Calculated properties

formula & space group & case & theory & Pourbaix decomposition energy at pH 1 and 0.8 V [eV per atom] & atomic fraction lost to dissolution or gas evolution at pH 1 and 0.8 V (excluding O and H) [%] & Pilling–Bedworth ratio for the O-containing solids formed at pH 1 and 0.8 V \\
\hline
Sc4Rh7Si6 & Im-3m & pH: 1 & a Pourbaix diagram (r²SCAN, with tabulated energies of ions and oxides) & 3.70 & 59 & 0.9 \\